Calculated properties

Crystal	Symmetry	Case	expt.	Method	Remark	Result
B2 FeTi	-	-	C11 310 GPa (B2 (CsCl type), ultrasonic resonance and velocity), C12 86 GPa (B2 (CsCl type), ultrasonic resonance and velocity)	PBEsol	-	G_iso 103 GPa; isotropic modulus of elasticity E 266 GPa; orientation-averaged Poisson's ratio 0.290; elastic constant C11 418 GPa; elastic constant C12 108 GPa; elastic constant C13 108 GPa
InCsTe2	C2/c, no. 15	r2SCAN+rVV10 optimized structure	InCsTe2 (I4/mcm): band gap 2.16 eV	r2SCAN0	-	calculated band gap 3.2 eV
ZnSeO3	Pbca, no. 61	-	ZnSeO3 (β): formation enthalpy -652.7 kJ/mol (298 K, approximate, derived from dissolution enthalpy, acid solution calorimetry)	PBE	-	heat of formation -1.1 eV atom⁻¹
SnCsI3	Pnma, no. 62	-	volume 43.59 Å³/atom (300 K, diffraction)	SCAN	it relaxed far from the starting structure	atomic volume 47 Å^3/atom
antifluorite K2Te	-	r2SCAN+rVV10 optimized structure	-	G₀W₀@r2SCAN	-	calculated band gap 4.0 eV
B2 AlFe	-	-	a = 2.91 Å (B2)	revPBE+D3	-	unit-cell edge length a 2.832 Å
MgAgAs-type SnNiHf	-	-	shear modulus 65.9 GPa (half-Heusler, isotropic polycrystal, printed as c44, RUS), Young's modulus 161.1 GPa (half-Heusler, polycrystal, hot-pressed, RUS), Poisson's ratio 0.223 (half-Heusler, polycrystal, RUS)	revPBE	-	G_iso 74.6 GPa; isotropic modulus of elasticity E 186 GPa; orientation-averaged Poisson's ratio 0.244; elastic constant C11 228 GPa; elastic constant C12 67.1 GPa; elastic constant C13 67.1 GPa
hexagonal MnLuO3	P6_3cm, no. 185	-	a = 6.042, c = 11.37 Å (diffraction)	B3LYP	-	unit-cell edge length a 6.090 Å; lattice constant c 11.432 Å
C15 Fe2Gd	Fd-3m, no. 227	-	formation enthalpy -34.79 kJ/mol (298 K, solution calorimetry in molten Al)	r2SCAN	-	heat of formation 0.0 eV atom⁻¹
Al3Sc2Y3O12	Ia-3d, no. 230	structure from r2SCAN relaxation	band gap 6.0 eV (garnet, 298 K)	r2SCANh	-	calculated E_g (direct) 5.86 eV
NaAsS2	P2_1/c, no. 14	-	-	OFR2	-	unit-cell edge length a 5.769 Å; unit-cell edge length b 11.356 Å; lattice constant c 5.536 Å; crystallographic angle β 91.02 degrees
rhombohedral TiF3	-	-	-	PBEsol	-	spin magnetic moment μ_S on the titanium atom 0.70 μB